Calculated properties

O₈TiV₂W (Pm)
functional: PBE
net spin moment: 0.26 μB/atom

SrPbHfRuO6 (Pmmm)
functional: LDA
net spin moment: 0.00 μB/atom

CrN₂Ti(110) surface (P4/mmm), 8.3 Å film
functional: LDA
net spin moment: 0.63 μB/atom

Heusler Co₂SnV(110) surface, 4.3 Å film
functional: PBE
net spin moment: 0.02 μB/atom

CoFe (Cmmm)
functional: LDA
net spin moment: 2.20 μB/atom
experiment: CoFe (Pm-3m): saturation moment per atom = 2.5 μB (0 K)

CoRh (Amm2)
functional: PBE
net spin moment: 1.04 μB/atom

BaCo2As2 (I4/mmm), (101) surface, 11.1 Å film
functional: PBEsol
net spin moment: 0.04 μB/atom

rhombohedral chromium tribromide
functional: LDA (VWN)
net spin moment: 0.75 μB/atom
experiment: saturation moment per atom = 0.7725 μB (SQUID magnetometry)

Co₂Ru (P3̄m1)
functional: LAK
remark: not the ground state
net spin moment: 1.63 μB/atom

Gd₃InN (Pm3̄m)
functional: PW91
net spin moment: 4.33 μB/atom

L11 CuNi(101̄0) surface, 5.0 Å film
functional: PBEsol
net spin moment: 0.22 μB/atom

CaCu5-type Co₅La
functional: PBEsol
net spin moment: 1.12 μB/atom
experiment: saturation moment per atom = 1.18 μB (CaCu5 type, 4.2 K)

europium telluride(001) surface (Fm3̄m), 12.7 Å film
functional: PBEsol
net spin moment: 3.49 μB/atom

Heusler AlMn₂V(110) surface, 4.1 Å film
functional: r²SCAN+rVV10
remark: doubtful
net spin moment: 0.94 μB/atom

BCoMn (Fmmm)
functional: PBEsol
net spin moment: 0.69 μB/atom

CoFe₂Rh (P4/mmm)
functional: PBEsol
net spin moment: 2.14 μB/atom